Simulation summary

Ir2GaAl [P4/mmm] was studied in r2SCAN meta-GGA, where its elastic constant C13 equals 223.7 GPa, its elastic constant C33 equals 304.7 GPa, its elastic constant C44 equals 108.1 GPa, its Poisson's ratio (Hill average) equals 0.370, its longitudinal speed of sound in a polycrystal equals 4.861 km/s and its transverse speed of sound in a polycrystal equals 2.208 km/s.
Within DFT (PBEsol), Rb3KS2 [P-4m2] is found to have a mean electron mass of 0.34 electron masses.
orthorhombic Al3Ni2 [Immm, no. 71] ((100) plane strained biaxially by +2%, remaining dimensions unchanged) was studied in DFT (PBEsol), where its density of states within about 0.2 eV of the Fermi level equals 0.441 states/eV per atom, its energy relative to the unstrained cell equals 10.01 meV/atom and its mean in-plane stress, positive in tension equals 5.788 GPa.
orthorhombic NiSbTe [Pmn21, no. 31] was studied in N12, where its volume equals 20.8 Å³ per atom.
tetragonal Na2CuPS4 [I-4, no. 82] was studied in DFT (PBEsol) (remark: doubtful), where its hole mass (harmonic mean over directions) equals 1.727 m_e.
Within DFT (PBEsol), cubic Y2AgSi [Fm-3m, no. 225] is found to have a density of states within about 0.2 eV of the Fermi level of 0.842 states/eV per atom, a mean Fermi velocity of 2.637 10⁵ m/s, a shear modulus (Hill average) of 32.63 GPa, a Young's modulus (Hill average) of 86.43 GPa, an elastic constant C11 of 110.2 GPa and an elastic constant C12 of 68.04 GPa.
Within r2SCAN meta-GGA, rhombohedral InBPSb [R3m, no. 160] (-1.5% [0001] uniaxial strain) is found to have a volume of 21.7 Å³ per atom.
Within r²SCAN+SOC, orthorhombic TiNb2 [Cmmm, no. 65] is found to have a density of states within about 0.2 eV of the Fermi level of 1.505 states/eV per atom.
Within DFT (PBEsol), cubic La3CoSb [Pm-3m, no. 221] is found to have an elastic Debye temperature of 196.6 K.
Within r²SCAN+SOC, tetragonal Sc2RuPd [P4/mmm, no. 123] (remark: doubtful) is found to have a density of states within about 0.2 eV of the Fermi level of 0.275 states/eV per atom.
Within DFT (PBEsol), Sn2PbSi5 [Cm] (remark: without LO-TO splitting) is found to have a top optical phonon of 477 cm⁻¹.
Within GLLB-SC, tetragonal PH4Br [P4/nmm, no. 129] (sheared by +4.5% between the [100] and [001] axes) is found to have a theoretical band gap of 7.16 eV.
cubic Na2O [Fm-3m, no. 225] was studied in DFT (PBEsol), where its volume equals 14.1 Å³ per atom. In experiments on it, the volume is 14.25 Å³/atom (diffraction).
BaScAl [I4/mmm] was studied in HSE06 hybrid DFT, where its volume equals 33.0 Å³ per atom.
Within r²SCAN+rVV10, rhombohedral MgHgIrCu3 [R3m, no. 160] is found to have a density of states within about 0.4 eV of the Fermi level of 0.402 states/eV per atom and an energy of mixing from Mg2IrCu3 and Hg2IrCu3 in the R-3m structure of -33.62 meV/atom.
orthorhombic Ga3PAsSb [Imm2, no. 44] was studied in PET-OMAD-S (machine-learned potential), where its bulk modulus equals 63 GPa.
Within r2SCAN meta-GGA, rhombohedral Na2LiInBr6 [R3, no. 146] is found to have an energy of formation of -1.58 eV per atom.
orthorhombic SrAuP [Cmcm, no. 63] was studied in CAM-B3LYP, where its volume equals 23.4 Å³ per atom.
Within r2SCAN meta-GGA, monoclinic MgZnO2 [C2/m, no. 12] (-3% [010] uniaxial strain) is found to have an energy relative to the unstrained cell of 7.888 meV/atom and a uniaxial stress, positive in tension of -8.974 GPa.
tetragonal ReO3 [P4/mmm, no. 123] was studied in PET-OMat-S (machine-learned potential), where its energy relative to the Pm-3m structure equals -0.67 meV/atom.
Within DFT (PBEsol), trigonal BaMgCu2Al2 [P-3m1, no. 164] is found to have a lowest optical phonon at the zone centre (negative if imaginary) of 75.68 cm⁻¹.
cubic CsNa2Bi [Fm-3m, no. 225] was studied in r2SCAN meta-GGA, where its hole mass (harmonic mean over directions) equals 0.174 m_e.
Within SevenNet-l3i5 (machine-learned potential), LaAuOSe [P4/nmm] (remark: without LO-TO splitting) is found to have a top optical phonon of 402 cm⁻¹.
orthorhombic W3GeO8 [Immm, no. 71] was studied in DFT (PBEsol), where its energy of formation equals -1.84 eV per atom.